Calculated properties

Formula & Symmetry & System & Theory & Remark & Highest-frequency Γ mode without LO–TO splitting [cm-1] & measured \\
\hline
Pd₈Zn & I4/mmm & - & r2SCAN & without LO-TO splitting & 207 & - \\
Al2AsP & C222 & - & PET-OMat-S (machine-learned potential) & without LO-TO splitting & 423 & - \\
Hf₂SnSe₆ & P-3m1 & (0001) biaxial strain, ε = +1.5% & HSE06+D3 & without LO-TO splitting & 265 & - \\
ordered Ga₀.₆₂₅Al₀.₃₇₅P & P3m1 & - & GFN1-xTB (tight binding) & without LO-TO splitting & 399 & - \\
Mn₃Si₂Al & Cmmm & constrained to the Mn₃Ga₂Al lattice & HSE06 & doubtful; without LO-TO splitting & 259 & - \\
BaNiAs₂ & Cmcm & - & r2SCAN & without LO-TO splitting & 211 & - \\
Mg₃AgAl₃Ge₂ & P-62m & - & PET-MAD-S 1.6 (machine-learned potential) & without LO-TO splitting & 316 & - \\
ZnSe & P3m1 & (0001) biaxial strain, ε = +3% & r2SCAN & without LO-TO splitting & 239 & unstrained ZnSe (zinc blende, F-43m): highest zone-centre phonon = 205 cm⁻¹ (powder, 300 K, Raman scattering) \\